Simulation summary

r2SCAN+rVV10 predicts that ThIr₅(101̄0) (P6/mmm) on W(110) (Im3̄m) has a work of interfacial separation of 5.44 J/m², a shortest nearest-neighbor distance across the interface of 2.54 Å and a contact potential difference (CPD) of 0.689 eV. r2SCAN+rVV10 with HSE06 band edges gives InSb(110) (F4̄3m) grown on PrN(100) (Fm3̄m) (remark: 4f levels left out) a barrier height for holes going from the film to the substrate of 0.546 eV and a barrier height for electrons going from the substrate to the film of 0.217 eV. r2SCAN+rVV10 predicts that P63/mmc InSe(0001) on R-3m Ge4As2Te7(0001) has a work of interfacial separation of 0.290 J/m², a shortest nearest-neighbor distance across the interface of 3.87 Å and an interface dipole potential of 0.127 eV. r2SCAN+rVV10 with HSE06 band edges predicts that Cmcm FeAl6(111) on R-3c AlF3(01-12) (remark: this method failed a lab check: a barrier's change between two metals on one substrate) has an Ec − EF at the interface of 2.52 eV and an EF − Ev at the interface of 8.23 eV. a dielectric-dependent hybrid + spin-orbit coupling predicts that the Ba₀.₅Pb₀.₅Zr₀.₂₅Hf₀.₇₅O₃–SrZrO₃ heterointerface, pseudomorphic on Ba₀.₅Pb₀.₅Zr₀.₂₅Hf₀.₇₅O₃(001) (remark: this method failed a lab check: barrier for electrons) has a barrier height for electrons going from the first layer to the second layer of 0.713 eV. r2SCAN+rVV10 gives AlInP₂(112) (P4̄m2) [zincblende (110)] on Si(110) (Fd3̄m), fit 2 a work of interfacial separation of 2.67 J/m², a shortest nearest-neighbor distance across the interface of 2.27 Å and an interface dipole potential of -0.372 eV. r2SCAN meta-GGA gives hexagonal Hf₄GaC₂ (P6₃/mmc, No. 194) an epitaxial strain on 4H-SiC(0001) at the optimal symmetry-conserving lattice match of 6.1 %, a minimum matching area on 4H-SiC(0001) within 2% lattice mismatch of 172 Å², an epitaxial strain on 4H-SiC(0001) at the optimal symmetry-conserving simple lattice match of 6.1 % and a lattice mismatch strain on 4H-SiC(0001) (best simple match) of 6.1 %. r2SCAN+rVV10 with HSE06 band edges predicts that ZrSe₃(001) (P2₁/m) grown on CuScO₂(112̄0) (P6₃/mmc) has a barrier height for holes going from the film to the substrate of -0.430 eV and a barrier height for electrons going from the substrate to the film of -3.14 eV. r2SCAN+rVV10 with HSE06 band edges gives InP(100) (F4̄3m) grown on YCuO₂(112̄0) (P6₃/mmc) a barrier height for holes going from the film to the substrate of 1.20 eV and a barrier height for electrons going from the substrate to the film of -1.35 eV. r2SCAN+rVV10 with HSE06 band edges predicts that the 2D heterostructure antimonene/WSi₂N₄ (remark: this method failed a lab check: barrier for holes) has a barrier height for holes going from the bottom layer to the top layer of -0.867 eV. r2SCAN+rVV10 gives the 2D heterostructure HfNBr/InSe an E_bind of 12.4 meV/Å², an interlayer spacing of 3.50 Å and an interface dipole energy of -0.107 eV. r2SCAN+rVV10 predicts that HfN(100) (Fm3̄m) on Au(100) (Fm3̄m) has a work of interfacial separation of 2.51 J/m², a shortest nearest-neighbor distance across the interface of 2.74 Å and a contact potential difference (CPD) of -2.99 eV. r2SCAN+rVV10 predicts that the 2D heterostructure YOI/BiTeBr has an E_bind of 9.79 meV/Å², an interlayer spacing of 3.64 Å and an interface dipole energy of -0.0215 eV. r2SCAN+rVV10 predicts that CuNbTe2 (P21/m) has a work of adhesion to Mg(0001) (r2SCAN+rVV10) of 0.72 J/m², a γ_int with Mg(0001) (r²SCAN+rVV10) of 0.39 J/m² and an adhesion-to-cohesion ratio for contact with magnesium (0001) at the r²SCAN-rVV10 level of 0.506. r2SCAN+rVV10 with HSE06 band edges gives the 2D heterostructure MgCl₂/MoO₃ a barrier height for electrons going from the bottom layer to the top layer of 4.83 eV. When Ba2IrO4 (I4/mmm) is measured, the ordered moment is 0.34 μB (for Ir, muon spin rotation). r2SCAN meta-GGA predicts that tetragonal Ba₂IrO₄ (I4/mmm, No. 139) (remark: the magnetic order is undecided) has a largest site-resolved magnetic moment of 0.40 Bohr magnetons, a Js of 0.09 T, an absolute spin polarisation at the Fermi level of 35 % and an energy gain of the FM state over the most stable alternative spin configuration of 1 meV per magnetic atom. r2SCAN+rVV10 predicts that F-43m BAs(110) on Fm-3m LiF(100) has a work of interfacial separation of 0.239 J/m², a shortest nearest-neighbor distance across the interface of 3.00 Å and an interface dipole potential of 0.366 eV. r2SCAN+rVV10 predicts that BaF₂(110) (Fm3̄m) on GeO₂(110) (P4₂/mnm) has a work of interfacial separation of 0.831 J/m², a shortest nearest-neighbor distance across the interface of 1.80 Å and an interface dipole potential of -2.42 eV. r2SCAN+rVV10 predicts that Cmcm VB(010) on Im-3m W(110) has a work of interfacial separation of 6.47 J/m², a shortest nearest-neighbor distance across the interface of 2.08 Å and a contact potential difference (CPD) of 0.409 eV. r2SCAN+rVV10 with HSE06 band edges predicts that the Pt(100) (Fm3̄m)/GeAsSe(001) (Pnna) contact (remark: this method failed a lab check: a barrier's change between two metals on one substrate) has an Ec − EF at the interface of 1.22 eV and an EF − Ev at the interface of 1.06 eV. r2SCAN+rVV10 with HSE06 band edges predicts that Ia-3 La2O3(110) on I-42d CuGaS2(101) has a barrier height for holes going from the film to the substrate of -1.82 eV and a barrier height for electrons going from the substrate to the film of 0.907 eV. r2SCAN+rVV10 with HSE06 band edges predicts that the Pt(100) (Fm3̄m)/CuCrO₂(11̄02) (R3̄m) contact (remark: this method failed a lab check: a barrier's change between two metals on one substrate) has an Ec − EF at the interface of 2.08 eV and an EF − Ev at the interface of 1.18 eV. r2SCAN meta-GGA predicts that a film of NbZr on a-HfSiO₄ (remark: a learned potential made the glass) has a separated-electrode WF of 3.30 eV and a work of separation with slabs frozen at the interface geometry of 2.50 J/m². r2SCAN+rVV10 gives MnBi(101̄0) (P6₃/mmc) on KI(110) (Fm3̄m) a shortest nearest-neighbor distance across the interface of 2.84 Å and an interface dipole potential of 1.25 eV. r2SCAN+rVV10 gives LaCd(110) (Pm3̄m) on Nb₂GaC(0001) (P6₃/mmc), fit 2 a work of interfacial separation of 2.86 J/m², a shortest nearest-neighbor distance across the interface of 2.87 Å and a contact potential difference (CPD) of -1.51 eV. r2SCAN meta-GGA gives hexagonal Zr₂S (P6₃/mmc, No. 194) an adhesion work on the Mg(0001) surface (r2SCAN meta-GGA) of 0.92 J/m², a specific interfacial energy in contact with magnesium (0001) using the r2SCAN functional of 1.18 J/m² and a Wad/W_coh with Mg(0001) (r2SCAN) of 0.75. r2SCAN+rVV10 gives Cs₂PbCl₆(111) (Fm3̄m) on BN(0001) (P6₃/mmc) a work of interfacial separation of 0.269 J/m², a shortest nearest-neighbor distance across the interface of 3.36 Å and an interface dipole potential of 0.119 eV. r2SCAN+rVV10 gives Re(0001)/N-terminated tungsten carbide-type TaN(0001) a work of separation (WoS) of 4.50 J/m², a min(W_sep, 2γ_metal) of 4.50 J/m², a wetting angle of 66.1 deg and an interfacial separation of 1.54 Å. r2SCAN+rVV10 gives the ilmenite-type zinc metatitanate(101̄4) surface (R3̄, No. 148) a surface formation energy of 1.13 J/m². HSE06 + spin-orbit coupling gives the InGaAs (In content 93.75%)–InAsP (P content 50%) heterointerface, pseudomorphic on AlP₀.₂₅Sb₀.₇₅(001) a barrier height for electrons going from the first layer to the second layer of 0.235 eV, a barrier height for holes going from the first layer to the second layer of 0.244 eV, a calculated band gap of the first layer of 0.331 eV and a calculated band gap of the second layer of 0.810 eV. r2SCAN+rVV10 gives the 2D heterostructure CdI₂/Bi₂Te₃ an E_bind of 10.9 meV/Å², an interlayer spacing of 3.74 Å and an interface dipole energy of -0.0725 eV. r2SCAN+rVV10 predicts that P42/mnm TaO2(110) on C2/c LaNbO4(010) (remark: this method failed a lab check: work of separation) has a work of interfacial separation of 1.34 J/m².